Computed values

Pb2Sn2SeS3 (space group Cmmm), +1% uniaxial strain parallel to [001] by r2SCAN+rVV10+SOC => volume 25.8 Å^3/atom
SrHOBr (space group P63mc) by HSE06 => average electron effective mass 0.36 m_0
PdSnF6 (space group R-3m) by r2SCANh => calculated lowest direct bandgap 2.302 eV
Pd2NiIn (space group P4/mmm), in the unit cell of Pd2AuIn by PBEsol => density of states N(E) averaged over approximately EF ± 0.2 eV 0.977 states/eV per atom, avg. Fermi velocity vF 2.576 10⁵ m/s, spin polarisation near the Fermi level -56.47 %, arithmetic mean of the Voigt and Reuss shear moduli 40.23 GPa, Young's modulus E in the Hill approximation 106.2 GPa, elastic tensor component C11 134.5 GPa
CrZnO2 (space group R-3m) by PBEsol => formation energy from the elements -1.46 eV atom⁻¹
CrPt3 (space group I4/mmm), spin polarisation off by PBEsol => density of states N(E) averaged over approximately EF ± 0.4 eV 1.473 states/eV per atom, energy relative to the FM-initialized state 385.6 meV per Cr atom
CaMnAlIn2 (space group P4/mmm) by PET-OMat-S (machine-learned potential) (remark: not the ground state) => elastic tensor component C11 173.6 GPa, elastic tensor component C12 -5.50 GPa, elastic tensor component C13 2.02 GPa, elastic tensor component C33 156.8 GPa, elastic tensor component C44 5.49 GPa
SnO2 (space group Pbca) by HSE06 => calculated VBM–CBM gap 3.02 eV; vs experiment: SnO2 (P42/mnm): band gap = 3.3 eV (powder, diffuse-reflectance absorption edge)